According to MEAM (force field), intermetallic MnFe2Co (space group P3m1, #156) has a VRH shear modulus G of 51.57 GPa, an E_VRH of 140.9 GPa, a second-order elastic constant C11 of 248.3 GPa, a second-order elastic constant C12 of 146.8 GPa, a second-order elastic constant C13 of 126.7 GPa and a second-order elastic constant C33 of 286.1 GPa.
At the DFT-LDA level, SnReS2Se2 (space group P3m1, #156) (under biaxial strain of -2% in the (0001) plane) shows an electronic density of states near the Fermi level (within about 0.4 eV) of 0.507 states/eV per atom.
At the GGA-PBEsol level, magnesium cadmium oxide (Mg4CdO5) (space group Immm, #71) shows a largest Mg–ligand distance in the first coordination shell of 2.213 Å.
According to WC, Na4MgAg (space group I422) has a volume per atom of 28.9 A^3/atom.
At the GGA-PBE level, zincblende gallium mononitride (space group F-43m, #216) shows a VRH Poisson's ratio of 0.248, a Vickers hardness (empirical model) of 15.59 GPa, a speed of sound (longitudinal, polycrystalline) of 7.225 km s⁻¹, a polycrystalline transverse sound velocity of 4.181 km s⁻¹ and a Debye characteristic temperature from elastic data of 607.4 K. Measurements on it find a Knoop hardness of 1830 kgf/mm² (zincblende). Measurements on GaN (P63mc) find a Poisson's ratio of 0.23 (biaxial strain, survey of literature data, x-ray lattice strain), a transverse speed of sound of 4.44 km/s (from the single-crystal elastic constants) and a Debye temperature of 608 K. Measurements on GaN (wurtzite, P63mc) find a longitudinal speed of sound of 8 km/s.
At the Stillinger-Weber (force field) level, Hg3SSeTe (space group P3m1, #156) shows a VRH shear modulus G of 16.80 GPa, an E_VRH of 45.38 GPa, a second-order elastic constant C11 of 72.13 GPa, a second-order elastic constant C12 of 39.01 GPa, a second-order elastic constant C13 of 38.12 GPa and a second-order elastic constant C33 of 82.45 GPa.
At the DFT-LDA level, intermetallic AuSn4 (space group Ccce, #68) shows a largest Au–ligand distance in the first coordination shell of 2.867 Å.
At the HSE06@PBE level, Ga4AlP5 (space group Cm) (+2% biaxial strain in the (001) plane, other dimensions held) shows a calculated E_gap of 2.15 eV.
According to GGA-PBEsol, a sheet of SnPtS4 has a hole effective mass (harmonic mean over directions) of 0.458 mₑ.
At the GGA-PBE level, tantalum chromium nitride (Ta3Cr3N4) (space group P4mm, #99) (remark: doubtful) shows a heat of formation of -0.70 eV/atom.
At the GGA-PBEsol level, sodium lithium copper oxide (NaLi2CuO2) (space group I4mm, #107) (under biaxial strain of +1.5% in the (001) plane) shows a strain along the (001) plane normal of -1.092 %.
According to GGA-PBEsol, sodium cadmium oxide (NaCdO2) (space group R-3m, #166) has a volume per atom of 12.8 A^3/atom.
According to CHGNet 0.3.0 (machine-learned potential), cadmium zinc oxide (CdZn2O3) (space group R3, #146) (P = 5 GPa) has a volume per atom of 13.3 A^3/atom.
At the GGA-PBE level, B2 NiAl (space group Pm-3m) (+1.6% biaxial strain in the (111) plane) shows an electronic density of states near the Fermi level (within about 0.2 eV) of 0.425 states/eV per atom, an average electron speed at the Fermi level of 7.180 10⁵ m/s, a total energy per atom referenced to zero strain of 6.628 meV per atom and an average in-plane stress (σxx + σyy)/2 (tensile > 0) of 5.343 GPa.
According to GGA-PBEsol, rhombohedral lanthanum aluminium oxide (uniaxial [0001] strain of +3%) has a static εr of 32.9. When unstrained LaAlO3 (perovskite, R-3c) is measured, the static permittivity is 23.4 (at microwave frequency).
At the HSE06@PBE level, barium yttrium tantalate (space group P4/mmm, #123) (uniaxial [110] strain of +2%, laterally clamped) shows a calculated lowest direct bandgap of 4.338 eV. Experiment gives unstrained Ba2YTaO6 (Fm-3m) a band gap of 4.6 eV (powder, diffuse reflectance).
At the GGA-PBE level, intermetallic InSn (space group Cmme, #67) shows a unit cell dimension a of 4.568 Å, a length of lattice vector b of 4.634 Å, a c-axis lattice parameter of 10.56 Å, a D_calc of 6.937 g/cm3, a mean NN distance of 3.254 Å and a shortest In–neighbor distance in the first coordination shell of 3.254 Å.
At the GFN1-xTB (tight binding) level, SnSi5 (space group P3m1) (-0.5% biaxial strain in the (0001) plane) shows a lowest q = 0 optical phonon frequency ν_opt (minus sign if imaginary) of 51.27 cm-1.
At the DFT-LDA level, lithium fluoride shows a calculated lowest direct bandgap of 9.774 eV. As measured, it has a band gap of 13.6 eV (direct, at zone centre).
According to MACE-MPA-0 (machine-learned potential), C15 ZrW2 (under biaxial strain of -3.6% in the (001) plane) has a lowest q = 0 optical phonon frequency ν_opt (minus sign if imaginary) of 100.3 cm-1.
At the WC level, intermetallic MnCoPt3Ni3 (space group P-4m2, #115) shows a magnetization M of 1.12 μ_B/atom.
According to GGA-PBE, rock-salt RbCl (space group Fm-3m) has a volume per atom of 37.8 A^3/atom. As measured, it has a volume of 35.63 Å³/atom (diffraction).
According to GGA-PBEsol, indium gallium nitride (InGaN2) (space group P-4m2, #115) (uniaxial [110] strain of +3%, laterally clamped) has a mean NN distance of 2.037 Å, a shortest N–neighbor distance in the first coordination shell of 1.996 Å and a largest N–ligand distance in the first coordination shell of 2.160 Å.
At the GGA-PBEsol level, hafnium niobium nitride (HfNb7N8) (space group P2/m, #10) shows a D_calc of 9.194 g/cm3, a mean NN distance of 2.166 Å, a unit cell dimension a of 5.405 Å, a length of lattice vector b of 3.098 Å, a c-axis lattice parameter of 10.29 Å and a conventional unit cell angle β of 99.69 °.